DFT results

A neutral bromine vacancy defect in AlBrI2 [Cm, No. 8] (36 atoms per supercell) was studied in DD-PBE0, where its calculated widest gap near the Fermi level equals 2.982 eV, its calculated gap between filled and empty levels equals 2.982 eV, its net spin moment of the cell equals 1 μB and its largest spin moment on one atom equals 0.319 μB.
calcium pyrotantalate [Fd-3m, No. 227] was studied in rev-vdW-DF2, where its calculated widest gap near the Fermi level equals 2.390 eV and its calculated gap between filled and empty levels equals 2.390 eV.
Within mBJ, neutral phosphorus on the indium site in Al2In2PAs3 [P-4m2, No. 115] (32 atoms per supercell) is found to have a calculated widest gap near the Fermi level of 0.585 eV and a calculated gap between filled and empty levels of 0.306 eV.
Within HSE12s, AlGa4In2Sb7 [Imm2, No. 44] is found to have a calculated widest gap near the Fermi level of 0.696 eV and a calculated gap between filled and empty levels of 0.696 eV.
Within r²SCAN+D4, substitutional mercury on the zinc site (site 3 of 3) in Zn3Cd2MgTe6 [Pm, No. 6] (substitution level 1/12) is found to have a calculated widest gap near the Fermi level of 1.353 eV and a calculated gap between filled and empty levels of 1.353 eV.
Within r²SCAN+D3(BJ), I substituting for Te (site 3 of 4) in InGa5Te4S2 [Cm] (12.5% I) is found to have a calculated widest gap near the Fermi level of 1.002 eV and a calculated gap between filled and empty levels of 0.000 eV.
Within SCAN+rVV10, BiMgBaF [P4/nmm, No. 129] is found to have a calculated widest gap near the Fermi level of 1.118 eV and a calculated gap between filled and empty levels of 1.118 eV. In the lab, it shows a band gap of 0.9 eV (LaOAgS-type (1111) tetragonal, powder, diffuse reflectance).
Within HSE, substitutional iridium on the silver site in silver tetracyanoborate [P-43m, No. 215] (substitution level 1/4) is found to have a calculated widest gap near the Fermi level of 3.908 eV and a calculated gap between filled and empty levels of 3.908 eV.
S substituting for Se in CsCuZnSe2 [Cmme] (12.5% S) was studied in HSE, where its calculated widest gap near the Fermi level equals 3.064 eV and its calculated gap between filled and empty levels equals 3.064 eV.
Within HSE, substitutional rhenium on the germanium site in indium digermanate [Fd-3m, No. 227] (substitution level 1/8) (remark: doubtful) is found to have a calculated widest gap near the Fermi level of 1.194 eV. In experiments on undoped In2Ge2O7 (C2/m), the band gap is 4.43 eV.
A neutral tellurium vacancy defect (site 3 of 3) in Mo2STe3 [P3m1, No. 156] (24 atoms per supercell) was studied in GW (G₀W₀@r²SCAN), where its calculated widest gap near the Fermi level equals 0.517 eV and its calculated gap between filled and empty levels equals 0.517 eV.
A neutral native zinc interstitial in ZnHgTe2 [P1, No. 1] (24 atoms per supercell) was studied in HSE, where its calculated widest gap near the Fermi level equals 0.304 eV and its calculated gap between filled and empty levels equals 0.304 eV.
A neutral rubidium vacancy defect in Tl3RbI4 [Cmmm, No. 65] (32 atoms per supercell) was studied in r²SCAN, where its calculated widest gap near the Fermi level equals 2.788 eV and its calculated gap between filled and empty levels equals 0.000 eV.
In3Sc5N8 [P2/m, No. 10] was studied in HSEsol, where its calculated widest gap near the Fermi level equals 1.920 eV and its calculated gap between filled and empty levels equals 1.920 eV.
Within r²SCAN, As substituting for N (site 4 of 4) in Ga5Al2N7 [Imm2] (2.86% As) is found to have a calculated widest gap near the Fermi level of 2.079 eV and a calculated gap between filled and empty levels of 2.079 eV.
Within HSE, substitutional lutetium on the indium site (site 1 of 2) in bixbyite diindium trioxide [Ia-3, No. 206] (substitution level 1/16) is found to have a calculated widest gap near the Fermi level of 2.757 eV and a calculated gap between filled and empty levels of 2.757 eV. Experiment gives undoped In2O3 (bixbyite, Ia-3) a band gap of 2.9 eV (direct).
Substitutional nitrogen on the oxygen site (site 2 of 4) in Zr2PbBaO6 [Cm, No. 8] (substitution level 1/24) was studied in r²SCAN+rVV10, where its calculated widest gap near the Fermi level equals 2.333 eV and its calculated gap between filled and empty levels equals 1.093 eV.
Within B3PW91, substitutional beryllium on the silicon site (site 2 of 2) in coesite (silicon(IV) oxide) (substitution level 1/8) is found to have a calculated widest gap near the Fermi level of 5.285 eV, a calculated gap between filled and empty levels of 2.427 eV, a net spin moment of the cell of 2 μB and a largest spin moment on one atom of 0.455 μB. When undoped SiO2 (phase not stated) is measured, the band gap is 9.0 eV (300 K).
Substitutional arsenic on the phosphorus site in CuAg2PSe4 [I-4, No. 82] (substitution level 1/5) was studied in PBEsol0, where its calculated widest gap near the Fermi level equals 1.759 eV and its calculated gap between filled and empty levels equals 1.759 eV.
Substitutional tin on the lead site in PbAuNaTe2 [P-1, No. 2] (substitution level 1/6) was studied in HSE, where its calculated widest gap near the Fermi level equals 1.367 eV and its calculated gap between filled and empty levels equals 1.367 eV.
Substitutional cadmium on the mercury site (site 2 of 4) in Hg2BeTe3 [P1, No. 1] (substitution level 1/8) was studied in r²SCAN, where its calculated widest gap near the Fermi level equals 0.504 eV and its calculated gap between filled and empty levels equals 0.504 eV.
CuK4CsO2Se [P4/mmm, No. 123] was studied in HSE, where its calculated widest gap near the Fermi level equals 2.569 eV and its calculated gap between filled and empty levels equals 2.569 eV.
Al3Ga4As6Sb [Cm, No. 8] was studied in HSE, where its calculated widest gap near the Fermi level equals 0.760 eV and its calculated gap between filled and empty levels equals 0.760 eV.
Li2CsBr3 [P-4m2, No. 115] was studied in DD-PBE0, where its calculated widest gap near the Fermi level equals 7.355 eV and its calculated gap between filled and empty levels equals 7.355 eV.
Within WC, substitutional tin on the zinc site in wurtzite zinc monoselenide [P63mc, No. 186] (substitution level 1/18) (remark: doubtful) is found to have a calculated widest gap near the Fermi level of 0.571 eV. Measurements on undoped ZnSe (wurtzite, P63mc) find a band gap of 2.8 eV (300 K, direct).
Ag substituting for Sn in KSn2I5 [Fmmm] (1 in 8) was studied in r²SCAN, where its calculated widest gap near the Fermi level equals 1.938 eV and its calculated gap between filled and empty levels equals 0.000 eV.
Within evGW@r²SCAN, Ta substituting for Nb in Ba4Nb2O9 [P63/m] (1 in 4) is found to have a calculated widest gap near the Fermi level of 5.718 eV and a calculated gap between filled and empty levels of 5.718 eV.
Within revM06, substitutional silver on the cadmium site (site 2 of 3) in Cd7MgS8 [P3m1, No. 156] (substitution level 1/14) (remark: doubtful: a hybrid seldom loses a moment, so this one has probably kept a false state from its start) is found to have a calculated widest gap near the Fermi level of 2.564 eV, a calculated gap between filled and empty levels of 0.000 eV, a net spin moment of the cell of 0.000 μB and a largest spin moment on one atom of 0.000 μB.
Cd5SSe4 [Cm, No. 8] was studied in r²SCAN, where its calculated widest gap near the Fermi level equals 1.087 eV and its calculated gap between filled and empty levels equals 1.087 eV.
A neutral Br vacancy (4-fold site) in Na2SnBr4 [Cmmm] (28-atom cell) was studied in LDA, where its calculated widest gap near the Fermi level equals 1.705 eV and its calculated gap between filled and empty levels equals 0.115 eV.
Substitutional phosphorus on the sulfur site (site 1 of 3) in Ga4TeS3 [Cm, No. 8] (substitution level 1/12) was studied in r²SCAN+D3(BJ), where its calculated widest gap near the Fermi level equals 1.239 eV and its calculated gap between filled and empty levels equals 0.000 eV.
Substitutional cadmium on the yttrium site (site 1 of 3) in monoclinic yttrium sesquioxide (substitution level 1/18) was studied in DD-r²SCANH, where its calculated widest gap near the Fermi level equals 5.000 eV, its calculated gap between filled and empty levels equals 1.149 eV, its net spin moment of the cell equals 1 μB and its largest spin moment on one atom equals 0.391 μB. Experimentally, undoped Y2O3 (bixbyite, Ia-3) has a band gap of 5.5 eV.